DFT results

Task: estimate the r2SCAN result for Ag2Pd5V [I4/mmm, tetragonal].
Answer: V/N 15.3 Å3/atom

Task: estimate the r2SCAN result for Cr2EuNaO8 [I-4m2, tetragonal].
Answer: V/N 13.6 Å3/atom

Q: What does r2SCAN+rVV10 give for KC2N2I [C2/m, monoclinic]?
A: The V/N is 23.7 Å3/atom.

Task: estimate the r2SCAN result for rhabdophane-type yttrium orthophosphate.
Answer: V/N 14.2 Å3/atom
When YPO4 (I41/amd) is measured, the volume is 11.94 Å³/atom (diffraction).

Task: estimate the r2SCAN result for Zn3RuBa [Imma, orthorhombic].
Answer: V/N 22.2 Å3/atom

Q: What does r2SCAN+rVV10 give for PdAg2K3Cl9 [P-3m1, trigonal]?
A: The V/N is 24.9 Å3/atom.

Task: estimate the r2SCAN+rVV10 result for Cs4AgI2Cl [P2/m].
Answer: V/N 51.1 Å3/atom

Task: estimate the r2SCAN result for GaIn2Ag [P4/mmm, tetragonal].
Answer: V/N 21.2 Å3/atom

Q: What does r2SCAN give for Ta2FeSi2 [C2/m]?
A: The V/N is 14.0 Å3/atom.

Task: estimate the r2SCAN result for AmK6O6 [R-3, rhombohedral].
Answer: V/N 18.7 Å3/atom

Q: What does r2SCAN give for TiPo [P6_3/mmc, hexagonal]?
A: The V/N is 26.2 Å3/atom.
When TiPo (P63/mmc) is measured, the volume is 22.66 Å³/atom (diffraction).

Q: What does r2SCAN give for Au9Ag2La3 [Immm, orthorhombic]?
A: The V/N is 22.0 Å3/atom.